A sheet of GaS was studied in PBEsol+D3(BJ), where its lowest optical phonon at the zone centre (negative if imaginary) equals 71.23 cm⁻¹.
cubic ZrBaO$_{3}$ (Pm$\bar{3}$m, No. 221) (under biaxial strain of -1% in the (111) plane) was studied in DFT (PBE), where its lattice constant a equals 4.206 Å, its density equals 6.172 g/cm³, its mean distance to the nearest neighbour equals 2.274 Å, its shortest distance from Zr to its first shell of neighbours equals 2.103 Å, its longest distance from Zr to its first shell of neighbours equals 2.103 Å and its strain normal to the (111) plane equals 0.719 %. In experiments on unstrained ZrBaO3 (Pm-3m), a = 4.193 Å (polycrystal, X-ray diffraction). In experiments on unstrained ZrBaO3 (cubic perovskite, Pm-3m), the density is 6.24 g/cm³.
Within r2SCAN meta-GGA, FeNaAs$_{3}$O$_{9}$ (P$\bar{6}$c2, No. 188) is found to have a net moment of 0.00 μB/atom.
Within MACE-MPA-0 (machine-learned potential), Al$_{2}$NP (P$\bar{4}$m2, No. 115) (remark: without LO-TO splitting) is found to have a top optical phonon of 532 cm-1.
Within DFT (PBEsol), LaYSc$_{2}$O$_{6}$ (lanthanum yttrium scandium oxide) (I$\bar{4}$2m, No. 121) (under biaxial strain of +1% in the (110) plane) is found to have a volume of 12.7 Å³/atom.
Within HSE06@PBE, ordered Mg$_{0.5}$Zn$_{0.5}$O (P3m1, No. 156) (uniaxial ε_[0001] = +2%, ε$_{⊥}$ = 0) is found to have a computed band gap of 3.31 eV. As measured, Mg0.5Zn0.5O (alloy, P63mc) has a band gap of 4.5 eV (film).
ordered In$_{0.75}$Ga$_{0.25}$Se$_{0.75}$S$_{0.25}$ (P3m1, No. 156) was studied in SevenNet-l3i5+D3(BJ) (machine-learned potential), where its elastic constant C44 equals 6.47 GPa.
Within DFT-LDA, rock-salt VH (Fm$\bar{3}$m, No. 225) is found to have a computed band gap of 0.00 eV.
Within DFT-LDA, ordered In$_{0.5}$Al$_{0.5}$P$_{0.5}$Sb$_{0.5}$ (R3m, No. 160) (under biaxial strain of +1% in the (0001) plane) is found to have a density of states within about 0.2 eV of the Fermi level of 0.062 states/eV per atom, an energy relative to the unstrained cell of 1.764 meV/atom and a mean in-plane stress, positive in tension of 1.109 GPa.
Pb$_{7}$S$_{4}$Se$_{3}$ (R$\bar{3}$m, No. 166) (+0.75% [0001] uniaxial strain) was studied in DFT (PBE), where its hole mass (harmonic mean over directions) equals 0.140 m_e, its energy relative to the unstrained cell equals 0.236 meV/atom and its uniaxial stress, positive in tension equals 0.378 GPa.
Within DFT (PBEsol), Mg3ZnO4 (Cmmm) (+2.4% biaxial strain in the (001) plane) is found to have a lowest optical phonon at the zone centre (negative if imaginary) of 149.7 cm⁻¹ and a mean electronic relative permittivity of 3.665.
SnCs$_{2}$Br$_{3}$I$_{3}$ (Fmm2, No. 42) was studied in MS2 (remark: doubtful: it includes the strain energy of another functional's geometry), where its energy of formation equals -1.28 eV/atom.
A free-standing 2D crystal of MoTe$_{2}$ (molybdenum telluride) was studied in DFT-LDA, where its hole mass (harmonic mean over directions) equals 0.669 m_e.
Within rev-vdW-DF2, GeS (P63/mmc) is found to have a volume of 20.3 Å³/atom. When GeS (Pnma) is measured, the volume is 20.48 Å³/atom (diffraction).
Within DFT (PBE), Pb$_{2}$MnZnO$_{4}$ (lead manganese zinc oxide) (P4/mmm, No. 123) (remark: not the ground state) is found to have a density of 7.922 g/cm³, a mean distance to the nearest neighbour of 2.096 Å, a lattice constant a of 3.889 Å, a lattice constant c of 8.299 Å and a mean distance from the Zn site to its 2 nearest neighbours of 1.852 Å.
Within DFT (PBEsol), CrSb (chromium antimonide) (P6$_{3}$/mmc, No. 194) (in the CrAs lattice) (remark: doubtful) is found to have a density of states within about 0.2 eV of the Fermi level of 0.695 states/eV per atom and a mean Fermi velocity of 3.146 10⁵ m/s.